Calculated properties

formula & symmetry & case & experiment & theory & remark & work function φ [eV] \\
\hline
ZrGa2Al3 & C2/c & (001) facet, film thickness 11.7 Å & - & r2SCAN+SOC & - & 4.11 \\
Pd5Te & C2/m & (110) surface, 9.2 Å film & - & HSE & - & 4.94 \\
Hf3Si2 & P4/mbm & (100) facet, film thickness 7.0 Å & - & GGA-PBEsol & - & 3.89 \\
TiNbMo & P3m1 & (11-20) surface, 6.7 Å film & - & r²SCAN & - & 4.57 \\
BaCuSn & P4/nmm & (100) facet, film thickness 9.4 Å & - & GGA-PBEsol & - & 2.88 \\
CsRhSe2 & R3m & (11-20) surface, 3.9 Å film & - & SCAN & - & 2.91 \\
WVO4 & Pbcn & (010) facet, film thickness 11.0 Å & - & WC & not the ground state & 4.89 \\
CaMgAuIn & - & (110) thin film, around 12 Å in thickness, indices relative to the ordered structure's axes & - & MS-B86bl & - & 3.76 \\
TiW2NbO8 & Cmm2 & (100) facet, film thickness 10.1 Å & - & r2SCAN+SOC & - & 3.91 \\
ZrRh3Zn2 & P-3m1 & (10-10) facet, film thickness 3.8 Å & - & GGA-PBEsol & - & 4.15 \\
ZrAu2 & I4/mmm & (110) facet, film thickness 5.0 Å & - & GGA-PBEsol & - & 4.36 \\
TiNb & P4/mmm & (110) facet, film thickness 7.2 Å & - & r2SCAN+SOC & - & 4.74 \\
PdCuSn & I4/mmm & (001) facet, film thickness 20.3 Å & - & r²SCAN & - & 4.52 \\
Cr4Ga & I4/m & (101) facet, film thickness 7.9 Å & - & r²SCAN & - & 3.72 \\
IrPd2Sn4 & - & (10-11) thin film, around 11 Å in thickness, indices relative to the ordered structure's axes & - & DFT-LDA & - & 4.52 \\
Ti2InN & R-3m & (11-20) facet, film thickness 6.1 Å & - & HSE & - & 3.47 \\
iron disilicide & P4/mmm & (001) facet, film thickness 5.1 Å & FeSi2 (Cmce): work function = 4.7 eV (film, ultraviolet photoelectron spectroscopy) & optB88-vdW & - & 5.42 \\
AuCu3In & Imma & (001) facet, film thickness 12.7 Å & - & GAM & - & 4.08 \\
CaLaNiCu & Amm2 & (110) facet, film thickness 7.1 Å & - & HSE & - & 2.97 \\
Ti2Co2In & P4/mbm & (100) facet, film thickness 10.5 Å & - & r²SCAN & - & 3.71 \\
TiPdNiAl & F-43m & (110) surface, 10.6 Å film & - & GGA-PBEsol & - & 4.37 \\
AuCoO2 & R-3m & (11-20) facet, film thickness 10.0 Å & - & r²SCAN & - & 4.92 \\
ScPt5Zn4 & P4/mmm & (110) surface, 6.1 Å film & - & r²SCAN & - & 4.49 \\
half-Heusler CePtBi & - & (110) facet, film thickness 9.6 Å & - & MS1 & - & 3.27 \\
WFe2Ni & I-4m2 & (100) surface, 5.4 Å film & - & GGA-PBEsol & - & 4.81 \\
YIrZn & Cmcm & (100) surface, 6.2 Å film & - & DFT-LDA & - & 3.24 \\
CaMg3 & P63/mmc & (0001) facet, film thickness 10.6 Å & - & HSE & - & 3.61 \\
Ta2Te3 & P21/m & 2D sheet, 2-layer-thick film & - & r2SCAN+D3(BJ) & - & 4.41 \\
TaTcIrAl & F-43m & (110) facet, film thickness 10.9 Å & - & r2SCAN+SOC & - & 4.69 \\
La4In3 & R-3 & (11-20) surface, 14.6 Å film & - & HSEsol & - & 2.73 \\
NaLiNb2Se4 & P-3m1 & (10-10) surface, 12.1 Å film & - & r²SCAN & - & 4.41 \\
PtPd8Sn2 & Immm & (001) facet, film thickness 11.8 Å & - & DFT-LDA & - & 5.05 \\